crystal & symmetry & case & theory & calculated band-gap energy [eV] & experimental value \\
\hline
SnSSe & - & sheet, +1% biaxial strain in its plane & HSE06@PBE & 1.72 & - \\
Zn6S3Se2Te & P3m1 & - & PBE & 0.17 & - \\
trigonal ordered MoSe₁.₅Te₀.₅ & P3m1, trigonal & uniaxial [112̄0] strain of -2.4% & LDA & 0.54 & MoSe1.5Te0.5 (alloy, P63/mmc): optical gap = 1.42 eV (1 layer, photoluminescence peak) \\
trigonal ordered Sn₀.₅Ge₀.₅SSe & P3m1, trigonal & - & LDA & 0.00 & - \\
trigonal NbY₂Te₂S & P3̄m1, trigonal & - & r²SCAN & 0.00 & - \\
HfZrTi2Si2Ge2 & Pm & -3% biaxial strain in the (100) plane & SCAN & 0.00 & - \\
tetragonal ordered Zr₀.₅Ti₀.₅S₂ & P4̄m2, tetragonal & at a pressure of 8 GPa & PBEsol & 0.00 & - \\
Sr2TiMoS6 & I4/m & - & PBE & 0.00 & - \\
MoCo2Al & Fm-3m & -1.5% uniaxial strain along [001] & PBE & 0.00 & - \\
Al8NAs4Sb3 & P3m1 & - & PBEsol & 0.00 & - \\
SnSe₂ & - & sheet, ε_biax = +2% in plane & LDA (VWN) & 0.72 & - \\
cubic PtHfSi & F4̄3m, cubic & - & LDA & 1.39 & - \\
trigonal GeBi₄Te₇ & P3̄m1, trigonal & - & HSE06@PBE & 0.66 & band gap = 0.21 eV (powder, temperature dependence of resistivity in the intrinsic region) \\
tetragonal GeBiSbSe₄ & I4̄m2, tetragonal & at a pressure of 8 GPa & TPSS & 0.00 & - \\
monoclinic PdP₂ & C2/c, monoclinic & - & PBE & 0.36 & band gap = 0.65 eV \\
monoclinic ordered Nb₀.₂₅Ta₀.₇₅O₂ & Cm, monoclinic & - & HSE03 & 0.00 & - \\